crystal & space group & case & observed & theory & remark & result \\
\hline
ordered CaZr0.5Ti0.5O3 & #99 & - & - & DFT (PBE) & - & c11 215.7 GPa; c12 58.55 GPa; c13 72.39 GPa; c33 53.84 GPa; c44 -0.26 GPa \\
SnO2 & #154 & - & - & DFT (PBEsol) & - & c11 12.81 GPa; c12 13.34 GPa; c13 7.24 GPa; c33 40.49 GPa; c44 0.33 GPa \\
Ca2SbF & R-3m & - & - & PET-MAD-S 1.6 (machine-learned potential) & - & c11 27.66 GPa; c12 61.74 GPa; c13 16.74 GPa; c33 59.81 GPa; c44 19.99 GPa \\
SrSnO2 & #99 & same cell size and shape as BaSnO2 & - & DFT (PBEsol) & - & c11 63.07 GPa; c12 72.65 GPa; c13 22.03 GPa; c33 12.88 GPa; c44 12.83 GPa \\
Nb & #229 & at 2 gigapascals & Nb (Im-3m) at ambient pressure: C11 = 247 GPa (single crystal, 300 K), C12 = 129.2 GPa (single crystal, 77 K, ultrasonic pulse-echo); Nb (bcc, Im-3m) at ambient pressure: C44 = 28.4 GPa & MACE-MPA-0 (machine-learned potential) & - & c11 246.9 GPa; c12 129.9 GPa; c44 -17.16 GPa \\
Na2O & #224 & - & - & optB88-vdW & - & c11 25.77 GPa; c12 32.89 GPa; c44 13.46 GPa \\
Pt4GePb & #187 & - & - & PET-MAD-S 1.6 (machine-learned potential) & - & c11 164.9 GPa; c12 242.2 GPa; c13 113.1 GPa; c33 236.8 GPa; c44 7.86 GPa \\
BaAu4S6 & #166 & - & - & PET-MAD-S 1.6 (machine-learned potential) & - & c11 -121.1 GPa; c12 190.0 GPa; c13 20.73 GPa; c33 40.33 GPa; c44 -42.09 GPa \\
AgMgGa2Ge2 & #156 & - & - & PET-OMat-S (machine-learned potential) & - & c11 55.16 GPa; c12 85.86 GPa; c13 49.53 GPa; c33 53.49 GPa; c44 12.73 GPa \\
Co3NiAl4 & #146 & - & - & EAM (force field) & - & c11 75.52 GPa; c12 107.0 GPa; c13 68.72 GPa; c33 89.87 GPa; c44 -23.87 GPa \\
Ag5FBr4 & #139 & - & - & GFN1-xTB (tight binding) & - & c11 66.79 GPa; c12 46.03 GPa; c13 38.09 GPa; c33 74.56 GPa; c44 -8.88 GPa \\
Au3Sn & #225 & - & - & PET-OMat-S (machine-learned potential) & - & c11 83.87 GPa; c12 98.63 GPa; c44 8.97 GPa \\
ScYO3 & #156 & - & - & MACE-MPA-0 (machine-learned potential) & doubtful: the cell is unstable against strain in DFT & c11 230.0 GPa; c12 131.8 GPa; c13 93.54 GPa; c33 160.9 GPa; c44 76.29 GPa \\
RuWN2 & P4/mmm & - & - & MACE-MPA-0 (machine-learned potential) & - & c11 203.5 GPa; c12 379.8 GPa; c13 283.1 GPa; c33 658.4 GPa; c44 -34.61 GPa \\
Th2N2S & #139 & - & - & SevenNet-0+D3(BJ) (machine-learned potential) & doubtful: the cell is unstable against strain in DFT & c11 186.4 GPa; c12 63.56 GPa; c13 57.94 GPa; c33 151.5 GPa; c44 -1.31 GPa \\
AgAu2Ga & F-43m & - & - & PET-MAD-S 1.6 (machine-learned potential) & - & c11 75.20 GPa; c12 101.4 GPa; c44 0.70 GPa \\
Li2O & #224 & - & - & PET-OMat-S (machine-learned potential) & doubtful: the cell is unstable against strain in DFT & c11 54.31 GPa; c12 56.27 GPa; c44 28.17 GPa \\
LaScY2O6 & #156 & - & - & SevenNet-l3i5 (machine-learned potential) & - & c11 199.7 GPa; c12 158.4 GPa; c13 96.86 GPa; c33 156.8 GPa; c44 63.84 GPa \\
B1-MoN & #225 & - & - & PET-MAD-S 1.6 (machine-learned potential) & doubtful: the cell is unstable against strain in DFT & c11 516.5 GPa; c12 156.0 GPa; c44 -53.47 GPa \\
fluorite HfH2 & #225 & - & - & DFT (PBEsol) & doubtful: the cell is unstable against strain in DFT & c11 95.60 GPa; c12 190.6 GPa; c44 -47.20 GPa \\
NaCu3O2 & #166 & - & - & SevenNet-l3i5 (machine-learned potential) & - & c11 56.57 GPa; c12 60.51 GPa; c13 45.59 GPa; c33 67.40 GPa; c44 4.78 GPa \\
CdPtCl6 & R-3m & - & - & PET-MAD-S 1.6+D3(BJ) (machine-learned potential) & - & c11 12.28 GPa; c12 4.77 GPa; c13 8.50 GPa; c33 59.59 GPa; c44 4.64 GPa \\
Ag2PbSnTe4 & I-4 & - & - & PET-OMAD-S (machine-learned potential) & - & c11 40.83 GPa; c12 33.82 GPa; c13 34.71 GPa; c33 47.59 GPa; c44 -7.82 GPa \\
face-centered cubic Pt & - & - & C11 = 346.7 GPa (cubic, single crystal), C12 = 251 GPa (cubic, single crystal, 298 K), C44 = 76.5 GPa (single crystal, 300 K) & GFN1-xTB (tight binding) & - & c11 198.0 GPa; c12 188.9 GPa; c44 -15.22 GPa \\
cuprite-type Ag2O & - & - & - & r2SCAN meta-GGA & - & c11 84.60 GPa; c12 83.04 GPa; c44 -0.85 GPa \\
ordered Mg0.5Cd0.5C6 & #191 & - & - & PET-OMAD-S (machine-learned potential) & - & c11 640.7 GPa; c12 129.4 GPa; c13 -52.85 GPa; c33 201.5 GPa; c44 -2.27 GPa \\
NiW2 & #225 & same cell size and shape as NiCu2 & - & MACE-MPA-0 (machine-learned potential) & - & c11 451.3 GPa; c12 348.9 GPa; c44 -60.78 GPa \\
CdMg2As2 & #164 & - & - & MACE-MPA-0+D3(BJ) (machine-learned potential) & doubtful: the cell is unstable against strain in DFT & c11 80.75 GPa; c12 67.05 GPa; c13 43.17 GPa; c33 83.77 GPa; c44 3.44 GPa \\
Pd4GeSi & P-6m2 & - & - & MACE-MPA-0 (machine-learned potential) & - & c11 176.8 GPa; c12 239.3 GPa; c13 120.6 GPa; c33 183.1 GPa; c44 30.60 GPa \\
LiCaTl2 & #216 & - & - & PET-MAD-S 1.6 (machine-learned potential) & - & c11 24.94 GPa; c12 33.63 GPa; c44 -3.32 GPa \\
Fe2Co3Ni3 & #166 & - & - & PET-OMat-S (machine-learned potential) & - & c11 304.9 GPa; c12 146.7 GPa; c13 86.27 GPa; c33 373.6 GPa; c44 20.14 GPa \\
Cr3TlTe3 & #176 & - & - & SevenNet-l3i5 (machine-learned potential) & - & c11 12.36 GPa; c12 24.06 GPa; c13 7.55 GPa; c33 70.13 GPa; c44 1.19 GPa \\